Simulation summary

Compound; Space group; System; Theory; Remark; Result; lab value
Mg5PdIn2; I4/mmm, tetragonal; -; DFT-PBEsol; -; "isotropic aggregate VS 2.062 km s⁻¹; elastic-constant Debye temperature TD 254.4 K"; -
MgAu6Ag; P-6m2, hexagonal; substitutional Cd on the Au site (CdAu) (site 2 of 2), substituted fraction x = 1/18; MS2; doubtful: it includes the strain energy of another functional's geometry; substitution energy -0.10 eV; -
CsNa2F3; Immm, orthorhombic; (010) slab, d_slab = 4.6 Å; DFT (LDA); -; calculated direct gap Eg,dir 5.203 eV; -
K2YO6I; Fm-3m; (110) surface, 8.7 Å film; DFT-HSE06; -; E_surf 1.23 J/m^2; -
Ta5Rh; Cmmm, orthorhombic; -; DFT-r2SCAN; -; mean atomic volume 17.2 Å³/atom; -
In7P3As4; Imm2, orthorhombic; neutral As self-interstitial (As_i), 28-atom cell, chemical potentials of the pure elements; DFT-PBEsol; -; defect formation enthalpy ΔHf 2.44 eV; -
La5Zn2Sn; I4/mcm; -; DFT-r2SCAN; -; "lattice constant a 8.616 Å; unit-cell edge length c 13.26 Å"; a = 8.328, c = 14.334 Å (293 K, diffraction)
AuCu2Sn4; -; (0001)-oriented film, ≈9-Å-thick layer with the outermost Sn substituted by Pb, indices in the ordered crystal's lattice basis; HSEsol; -; electron work function 3.96 eV; -
NaMoTl2F6; Fm-3m; In substituting for Tl, 1 in 6; r2SCAN+rVV10; -; "calculated largest energy gap near the Fermi level 1.627 eV; calculated energy gap between occupied and unoccupied states 1.627 eV"; -
CsRbSnBr6; F-43m; -; r2SCAN+SOC; doubtful: it includes the strain energy of another functional's geometry; ΔH_mix relative to Rb2SnBr6 (Fm-3m) and Cs2SnBr6 (Fm-3m) 1.414 meV atom⁻¹; -
GaAl4P4As; Cm; neutral Ga interstitial, 30-atom cell; DFT-HSE06; -; "calculated largest energy gap near the Fermi level 1.442 eV; calculated energy gap between occupied and unoccupied states 0.000 eV"; -
NbPd4; I4/m; -; vdW-DF3-opt2; doubtful: it includes the strain energy of another functional's geometry; formation enthalpy -0.38 eV/atom; -